Calculated properties

crystal	symmetry	system	measured	method	average volume per atom [Å³ per atom]
TiTaC2	R-3m	-	-	r²SCAN	10.6
trigonal B2NP	P3m1, no. 156	biaxially strained by +0.75% in the (0001) plane	-	PBEsol	8.8
Al2MgO4 spinel	Fd-3m, no. 227	-	volume 9.45 Å³/atom (diffraction)	PBE	9.8
trigonal ordered Si0.5Ge0.5	P-3m1, no. 164	-	-	PBEsol	21.3
L12 YPd3	Pm-3m	-	volume 16.83 Å³/atom (diffraction)	LDA	16.2
zinc-blende GaSb	-	-	-	PBEsol	28.6
ZnS	P63/mmc	-	ZnS (4-layer polytype, P63mc): volume 19.81 Å³/atom (diffraction)	r²SCAN	16.4
orthorhombic AlIn2NP2	Imm2, no. 44	-	-	SevenNet-l3i5 (machine-learned potential)	20.0
trigonal ordered Mg0.5Zn0.5Se	P3m1, no. 156	-	-	LDA	23.3
trigonal GaIn2N3	P-3m1, no. 164	-	-	BLYP	12.5
AgTi3	I4/mmm	-	AgTi3 (P4/mmm): volume 17.31 Å³/atom (diffraction)	r²SCAN	16.9
TiTaRu2	P4/mmm	-	-	r²SCAN	15.1
rhombohedral TlKO2	R-3m, no. 166	-	-	LDA	15.2
rock-salt TiN	Fm-3m, no. 225	-	volume 9.49 Å³/atom (diffraction)	GFN1-xTB (tight binding)	9.2
delafossite AlCuO2	R-3m, no. 166	-	volume 10.04 Å³/atom (diffraction)	PET-OMAD-S (machine-learned potential)	9.9
α-Ca	-	P = 3 GPa	Ca (Fm-3m) at ambient pressure: volume 43.34 Å³/atom (diffraction)	MEAM (force field)	38.4
tetragonal ordered Ga0.5Al0.5N	P4/mmm, no. 123	biaxially strained by -2.4% in the (001) plane	-	PBEsol+D3	8.6
zinc-blende GaAs	F-43m, no. 216	[110] axis strained uniaxially by +1.2%	unstrained GaAs (F-43m): volume 22.59 Å³/atom (diffraction)	r²SCAN	22.9
hexagonal Ru2La	P6/mmm, no. 191	-	Ru2La (Fd-3m): volume 19.49 Å³/atom (diffraction)	PW91	22.9
face-centered cubic Au	-	P = 6 GPa	Au (Fm-3m) at ambient pressure: volume 16.88 Å³/atom (293 K, diffraction)	EAM (force field)	16.4
hexagonal MoP	P-6m2, no. 187	P = 4 GPa	MoP (P-6m2) at ambient pressure: volume 14.35 Å³/atom (diffraction)	PBEsol	13.9
trigonal WMoCAl	P3m1, no. 156	-	-	PBE	13.2
cubic PtCs2I6	Fm-3m, no. 225	-	volume 40.73 Å³/atom (diffraction)	SevenNet-0 (machine-learned potential)	44.8
trigonal Sn2CuAg	P-3m1, no. 164	-	-	r²SCAN	20.9
Cd4TeS3	P-43m	-	-	PET-OMAD-S (machine-learned potential)	26.9
LiZnP	F-43m	-2.25% uniaxial strain along [111]	unstrained LiZnP (F-43m): volume 16.08 Å³/atom (diffraction)	r2SCAN+rVV10	15.1
hexagonal AlAg	P6_3/mmc, no. 194	-	AlAg (R-3m): volume 17.18 Å³/atom (diffraction)	PET-OMAD-S (machine-learned potential)	16.1
tetragonal RhO2	P4_2/mnm, no. 136	P = 3 GPa	-	PBE	10.5
tetragonal HfSiC2	P-4m2, no. 115	biaxially strained by -2% in the (001) plane	-	r²SCAN	12.7
B1 MgS	-	[110] axis strained uniaxially by +3%	unstrained MgS (Fm-3m): volume 17.61 Å³/atom (diffraction)	r²SCAN	17.8
cubic ZnTe	-	-	volume 28.22 Å³/atom (diffraction)	PBEsol	28.0
cubic ordered Na0.75Li1.25O	P-43m, no. 215	-	-	PBEsol	10.5